Q: What does r2SCAN meta-GGA give for a two-dimensional (2D) nanosheet of terbium lanthanum telluride (TbLaTe6) (biaxially strained in plane by +1.6%) (remark: doubtful)?
A: The E_vac − EF is 5.2 eV.

Task: estimate the PET-OMat-S (machine-learned potential) result for barium zinc boride (BaZn2B2) (I4/mmm, no. 139) (remark: without LO-TO splitting).
Answer: highest Γ-point phonon frequency 422 1/cm

Task: estimate the optB88-vdW result for zirconium tantalum carbide (ZrTa7C8) (P2/m, no. 10) (under an applied pressure of 2.5 GPa).
Answer: calculated band gap 0.0 eV

Task: estimate the GW (G₀W₀@LDA) result for Br1 Cs2 I1 (P4/mmm, no. 123).
Answer: calculated band gap 6.0 eV

Q: What does r2SCAN meta-GGA give for Mg4 O8 Si1 Sn1 (F-43m, no. 216)?
A: The calculated band gap is 4.0 eV.

When PbBr2 (Pnma) is measured, the optical gap is 3.97 eV (8 K, polarized reflectance).
Q: What does DFT (PBE) give for lead bromide (PbBr2) (P4_2/mnm, no. 136)?
A: The calculated smallest direct gap is 2.766 eV.

Task: estimate the DFT (PBEsol) result for sodium scandium fluoride (NaScF4) (R-3m, no. 166).
Answer: lattice parameter a 3.715 Å, c-axis length 18.28 Å, mass density 3.281 g/cc and mean NN distance 2.122 Å

Q: What does PET-OMat-S+D3(BJ) (machine-learned potential) give for strontium zirconium oxide (SrZrO3) (Imma, no. 74) (-2.4% (001) biaxial strain, out-of-plane dimension fixed)?
A: The strain energy is 17.95 meV per atom and the mean in-plane stress (negative in compression) is -9.048 GPa.

Q: What does PBEsol+SOC give for sodium cesium hydride (NaCs3H4) (Pmmm, no. 47)?
A: The electron effective mass is 0.47 m_0.

Q: What does DFT (PBEsol) give for strontium niobium tin oxide (Sr2NbSnO6) (P4/mmm, no. 123)?
A: The average volume per atom is 13 Å³/atom.

Task: estimate the PET-OMAD-S (machine-learned potential) result for gallium aluminum antimonide (GaAlSb2) (Cm, no. 8) (ε_[001] = -0.8%, uniaxial).
Answer: average volume per atom 29 Å³/atom

Task: estimate the DFT (PBEsol) result for scandium indium gallium oxide (Sc2InGaO6) (P-3m1, no. 164).
Answer: heat of formation -2.6 eV per atom

Task: estimate the MACE-MPA-0 (machine-learned potential) result for Ge2 Hf1 O8 Zr1 (I-4, no. 82) (+2% biaxial strain parallel to (100)).
Answer: strain energy 9.236 meV per atom and mean in-plane stress (negative in compression) 6.683 GPa

Q: What does DFT (PBEsol) give for Cr3 Se1 Te2 (P-6m2, no. 187) (at the lattice parameters of V3Te2Se)?
A: The density of states within about 0.2 eV of the Fermi energy is 0.669 states/eV per atom, the near-EF spin polarization is 22.03 % and the largest single-site spin moment (m_max) is 3.629 Bohr magnetons.

Task: estimate the r2SCAN+D3(BJ) result for Ga2 Ge4 O11 (P-1, no. 2) (at the lattice parameters of In2Ge4O11).
Answer: mean NN distance 1.767 Å and Ga-site bond length averaged over the 5 nearest neighbours 1.958 Å

Task: estimate the DFT (PBE) result for barium titanium oxide (Ba2TiO4) (I4/mmm, no. 139) (remark: without LO-TO splitting).
Answer: highest Γ-point phonon frequency 491 1/cm

Q: What does r2SCAN meta-GGA give for cesium selenide (Cs2Se) (Pnma, no. 62) (Pnma symmetry before optimization)?
A: The relative energy vs. the Fdd2 polymorph is -66.21 meV per atom.

Q: What does r2SCAN meta-GGA give for S2 Te2 W1 Zr1 (P-6m2, no. 187)?
A: The density of states within about 0.2 eV of the Fermi energy is 0.505 states/eV per atom.

Q: What does PET-OMat-S (machine-learned potential) give for RhNiCuAl3 intermetallic (Amm2, no. 38)?
A: The B0 is 152 GPa.

Task: estimate the DFT (PBE) result for C1 N1 Nb2 (P3m1, no. 156) (ε_[1-100] = -2%, uniaxial).
Answer: lattice parameter a 3.254 Å, c-axis length 5.855 Å, mass density 6.453 g/cc, mean NN distance 2.032 Å, shortest bond length from N to its first coordination sphere 2.030 Å and distance from nitrogen to the furthest atom in its first coordination sphere 2.121 Å

Q: What does DFT (PBEsol) give for aluminum scandium oxide (AlScO3) (P3m1, no. 156)?
A: The electron effective mass is 0.45 m_0.

Q: What does DFT (PBEsol) give for lanthanum lutetium aluminum oxide (LaLuAl2O6) (P4/mmm, no. 123) (under an applied pressure of 3 GPa) (remark: doubtful)?
A: The hole effective mass (harmonic mean over directions) is 0.861 m_0.

Q: What does HSE06 hybrid DFT give for spinel CdY2S4 (Fd-3m, no. 227)?
A: The calculated smallest direct gap is 2.103 eV.

Q: What does DFT (PBEsol) give for bismuth gallium nitride (BiGaN2) (R-3m, no. 166)?
A: The mass density is 9.883 g/cc, the mean NN distance is 2.275 Å, the lattice parameter a is 3.291 Å, the c-axis length is 16.48 Å and the Bi-site bond length averaged over the 6 nearest neighbours is 2.515 Å.